According to r2SCAN, a neutral interstitial helium atom in trigonal Ge<sub>5</sub>C (P3m1, #156) (supercell size: 24 atoms, chemical potential limit: C-rich) has an E<sub>form</sub> of 0.90 eV.

At the PBEsol level, the (001) surface of SnGe3 (C2/m) (14.3 Å film, hydrogen-capped) shows a centre-to-centre vertical distance between the film's highest and lowest atoms other than hydrogen of 12.46 Å and a minimum pair distance r<sub>min</sub> (H atoms omitted) of 2.451 Å.

According to PBEsol, the (010) surface of W3Ge2Si4 (C2/m) (6.9 Å film) has an average nearest-neighbor distance ⟨d<sub>NN</sub>⟩ of 2.533 Å, a geometric slab thickness excluding atomic radii of 4.887 Å and a closest atom–atom distance of 2.487 Å.

According to LDA, rock-salt SiC (Fm-3m) (remark: doubtful) has a DOS within ~0.4 eV of E<sub>F</sub> of 0.127 states/eV per atom.

According to PBE+D3(BJ), a neutral copper vacancy defect (site 3 of 3) in rhombohedral AgCu<sub>7</sub>O<sub>4</sub> (R-3m, #166) (24-atom simulation cell) has a calculated maximum gap around the Fermi energy of 0.571 eV and a calculated electronic gap between occupied and empty levels of 0.000 eV.

According to PBEsol+D3, the (11-20) surface of hexagonal MgZnNF (P-6m2, #187) (3.5 Å thick film) has a conduction band minimum below the vacuum level of 2.80 eV.

According to PBEsol, the (001) surface of tetragonal Au (I4/mmm, #139) (10.1 Å thick film) has a calculated energy band gap of 0.00 eV. Experiment gives bulk Au (Fm-3m) a band gap of 0 eV (a metal, no gap).

At the PBEsol level, hexagonal NbC (P6<sub>3</sub>/mmc, #194) shows a volume per atom of 11.3 Å³/atom. Measurements on NbC (Fm-3m) find a volume of 11.16 Å³/atom (diffraction).

At the PBE+D3(BJ) level, a neutral zinc self-interstitial in trigonal MgZn<sub>2</sub>O<sub>3</sub> (P3m1, #156) (in-plane biaxial strain of +0.75%, (0001) orientation (pseudocubic {111}), 24-atom simulation cell, elemental phases as reference) (remark: doubtful: it includes the strain energy of another functional's geometry) shows an E<sub>form</sub> of 3.73 eV.

At the PBEsol level, hexagonal NaSrAs (P-62m, #189) shows an a-axis lattice constant of 7.774 Å, a unit cell dimension c of 4.556 Å, a density of 3.876 g cm⁻³, an average nearest-neighbor distance ⟨d<sub>NN</sub>⟩ of 3.058 Å and a closest atom–atom distance of 2.955 Å. Measurements on it find a = 7.829, c = 4.585 Å (diffraction).

At the MACE-MPA-0+D3(BJ) (machine-learned potential) level, CuAu-ordered InGaSb<sub>2</sub> (P-4m2, #115) shows a highest Gamma-point phonon wavenumber of the calculated cell of 202.2 cm⁻¹ and an E<sub>mix</sub> (ref. InSb and GaSb, both F-43m) of 6.068 meV atom⁻¹.

According to PET-OMat-S (machine-learned potential), the (100) surface of CoNi3 (I4/mmm) (6.9 Å film) has a surface energy σ of 2.48 J m⁻².

At the HSE06@PBE level, the (010) surface of monoclinic SnGe<sub>2</sub>Te<sub>3</sub> (Cm, #8) (4.3 Å thick film) shows a calculated direct gap E<sub>g</sub>,dir of 1.130 eV.

At the WC level, hexagonal Ni<sub>2</sub>AsSb (P-6m2, #187) shows a DOS within ~0.4 eV of E<sub>F</sub> of 0.584 states/eV per atom.

At the PBE level, the (010) surface of orthorhombic WMo<sub>2</sub> (Fmmm, #69) (8.9 Å thick film) (remark: doubtful: it includes the strain energy of another functional's geometry) shows a surface energy σ of 2.93 J m⁻².

According to HSE06@PBE, the (001) surface of cubic Na<sub>3</sub>SbS<sub>4</sub> (I-43m, #217) (14.2 Å thick film) has a conduction band minimum below the vacuum level of 3.79 eV.